HSE06 gives MgCuLiF<sub>6</sub> (P4<sub>2</sub>nm) a calculated band gap of 4.10 eV.
HSE06 gives Ca6AlN5 (P63/mcm) a calculated band gap of 1.50 eV.
r2SCAN gives Mo<sub>3</sub>GaSe<sub>3</sub> (P6<sub>3</sub>/m) a calculated band gap of 0.00 eV.
r2SCAN gives Pt<sub>3</sub>RhMg<sub>2</sub>Si<sub>4</sub> (P-4m2) a calculated band gap of 0.00 eV.
Experimentally, WZn3N4 (Pmn21) has a band gap of 4.0 eV (powder, diffuse reflectance). HSE06 predicts that WZn<sub>3</sub>N<sub>4</sub> (I-42m) has a calculated band gap of 3.33 eV.
HSE06 predicts that Mn<sub>3</sub>SbP<sub>4</sub>O<sub>16</sub> (Cm) has a calculated band gap of 0.60 eV.
r2SCAN+rVV10 gives BSeF (C2/m) a calculated band gap of 2.19 eV.
HSE06 predicts that Ba6SnNb4O18 (R-3m) has a calculated band gap of 4.77 eV.
HSE06 gives Ba2ZnReO6 (Fm-3m) a calculated band gap of 1.34 eV.
HSE06 gives AsCl<sub>5</sub> (Pmmn) a calculated band gap of 2.58 eV.
HSE06 gives Ba3As2P (P-62m) a calculated band gap of 0.99 eV.
HSE06 gives Sr2IrPdN (P4/mmm) a calculated band gap of 0.00 eV.
HSE06 predicts that InCrF3 (P-1) has a calculated band gap of 1.71 eV.
HSE06 gives V<sub>3</sub>CaO<sub>8</sub> (C2/m) a calculated band gap of 2.42 eV.
HSE06 gives BiPbIO<sub>6</sub> (P312) a calculated band gap of 3.02 eV.
HSE06 predicts that Ba<sub>2</sub>Sb<sub>2</sub>Se<sub>5</sub> (P2<sub>1</sub>) has a calculated band gap of 1.54 eV.
r2SCAN gives NpCe<sub>4</sub>S<sub>10</sub> (I4/m) a calculated band gap of 1.01 eV.
HSE06 gives Mn<sub>2</sub>Rb<sub>3</sub>GeBr<sub>9</sub> (P-3m1) a calculated band gap of 3.04 eV.
r2SCAN+U gives Mn<sub>2</sub>NiO<sub>6</sub> (P-31m) a calculated band gap of 0.00 eV.
Measurements on Ru2Th (Fd-3m) find a band gap of 0 eV (a metal, no gap). HSE06 predicts that C15 Ru<sub>2</sub>Th has a calculated band gap of 0.00 eV.
r2SCAN predicts that Co<sub>4</sub>B<sub>3</sub> (C2/c) has a calculated band gap of 0.00 eV.
HSE06 predicts that CsReBr4 (Pbca) has a calculated band gap of 2.51 eV.
r2SCAN gives AlIn<sub>2</sub>Au<sub>4</sub>Sr (R-3m) a calculated band gap of 0.00 eV.
r2SCAN predicts that Zn<sub>3</sub>ZrY (Cmcm) has a calculated band gap of 0.00 eV.
r2SCAN+rVV10 gives C15H11NO4 (P-1) a calculated band gap of 2.52 eV.
r2SCAN+U+rVV10 predicts that Fe<sub>2</sub>(C<sub>2</sub>O<sub>4</sub>)(HPO<sub>4</sub>)<sub>2</sub>·4H<sub>2</sub>O (P2<sub>1</sub>/c) has a calculated band gap of 2.93 eV.
r2SCAN predicts that Ti<sub>2</sub>P (Pnma) has a calculated band gap of 0.00 eV.
Experiment gives NbYO4 (monoclinic fergusonite, C2/c) a band gap of 4.55 eV (powder, UV-vis diffuse reflectance). HSE06 predicts that NbYO<sub>4</sub> (C2/m) has a calculated band gap of 4.87 eV.
HSE06 gives Na2CrTi2S6 (C2/m) a calculated band gap of 1.17 eV.
r2SCAN predicts that In<sub>3</sub>PtSr<sub>3</sub>Ge<sub>2</sub> (P-62m) has a calculated band gap of 0.00 eV.
HSE06 predicts that WNa<sub>6</sub>N<sub>4</sub> (P6<sub>3</sub>mc) has a calculated band gap of 2.68 eV.
HSE06 predicts that MnKCl<sub>2</sub>F (P4/mmm) has a calculated band gap of 5.47 eV.